First-principles data

Crystal	Space group	System	Theory	Result	lab value
ZrTeSe₄	C2/m, monoclinic	-3% biaxial strain in the (100) plane	PBE0-1/3	calculated smallest direct gap 1.986 eV	-
Ti₂Al₂BaO₈	P-3, trigonal	-	HSEsol	calculated smallest direct gap 6.488 eV; hole mass (harmonic mean over directions) 3.714 m_e	-
C₁₅H₁₀O₂	P-1, triclinic	at 1 GPa	HSE06+D3(BJ)	calculated smallest direct gap 2.417 eV	-
C₈H₆N₂O₂S₄	P-1, triclinic	at 0.5 GPa	r²SCAN+D3(BJ)	calculated smallest direct gap 1.290 eV	-
monoclinic aluminum niobate	-	+0.75% uniaxial strain along [010]	HSE06	calculated smallest direct gap 5.450 eV; energy relative to the unstrained cell 0.583 meV/atom; uniaxial stress, positive in tension 2.137 GPa	-
C8H6N2O2Se4	P-1	on the lattice of C8H6N2O2S4	r²SCAN+D3(BJ)	calculated smallest direct gap 0.743 eV	-
BeNaP	P6₃/mmc, hexagonal	-	DD-RSH-CAM	calculated smallest direct gap 2.655 eV	-
4H-SnS2	P63mc	+2% uniaxial strain along [11-20], other dimensions held	LDA (VWN)	calculated smallest direct gap 1.425 eV	unstrained SnS2 (CdI2 type (C6), P-3m1): smallest direct gap 2.88 eV (direct transition, optical absorption)
SnHf₂S₂Se₄	P3m1, trigonal	at 3 GPa	r²SCAN+D3(BJ)	calculated smallest direct gap 1.565 eV	-
Bi₄Ca₄O₈IBr₃	Cm, monoclinic	-1.5% biaxial strain in the (010) plane, other dimensions held	HSE06	calculated smallest direct gap 4.371 eV	-
CsLaTi2O6	P4/mmm	-	HSEsol	calculated smallest direct gap 2.990 eV	-
strontium hexafluorogermanate	R-3, rhombohedral	-	PBEsol	calculated smallest direct gap 6.394 eV	-
TlKMg₂Cs₂Te₄	Cm, monoclinic	+3% shear strain between [100] and [010]	revPBE0	calculated smallest direct gap 3.360 eV	-
Rb4SnPb3Br12	I4/m	-	HSE03	calculated smallest direct gap 2.029 eV	-
SnMg₄SiO₈	P3m1, trigonal	-	DD-RSH-CAM	calculated smallest direct gap 6.849 eV	-
BI3	P63/m	at 4 GPa	rev-vdW-DF2	calculated smallest direct gap 2.071 eV	-
rhombohedral TaBiBa₂O₆	-	at 6 GPa	HSE06@PBE	calculated smallest direct gap 3.604 eV	TaBiBa2O6 (R-3): band gap 3.2 eV (film, 40 nm, optical absorption)
BaSiP2O8	C2/m	-1.6% biaxial strain in the (001) plane	mTASK	calculated smallest direct gap 9.072 eV	-
LuY₃La₂O₉	P3m1, trigonal	+1.6% biaxial strain in the (10-10) plane	HSE06	calculated smallest direct gap 5.612 eV; energy relative to the unstrained cell 1.943 meV/atom; mean in-plane stress, positive in tension 1.473 GPa	-
ScIn2GaN4	Cmmm	-	HSE06	calculated smallest direct gap 1.983 eV	-
CaZnO2	Pmmn	-	optB88-vdW	calculated smallest direct gap 2.950 eV	-
silver metaphosphate	R-3, rhombohedral	on the lattice of AgVO3	r²SCAN	calculated smallest direct gap 0.709 eV	-
Zr3WN6	Cmc21	-	r²SCAN0	calculated smallest direct gap 3.909 eV	-
C₁₈H₂₂Al₂O₄Se₂	P-1, triclinic	at 4 GPa	TASK	calculated smallest direct gap 4.195 eV	-